[DFT-r2SCAN] CrLiO2 [Fd-3m]: largest atomic moment = 2.38 μB, magnetisation = 0.00 T, lead of parallel spins over the best other order = -63 meV per magnetic atom; vs experiment: CrLiO2 (R-3m): ordered moment 2.68 μB (for Cr, neutron diffraction)
[r2SCAN+U] OsThCrO6 [P312]: volume = 13 Å³/atom
[DFT-PBE] Al2BeSeS3 [R-3m]: density = 3.24 g/cm³, energy above competing phases = 48 meV/atom, cohesive energy = 4.17 eV/atom
[DFT-r2SCAN] Co7Pd [P4/mmm]: bulk modulus = 200 GPa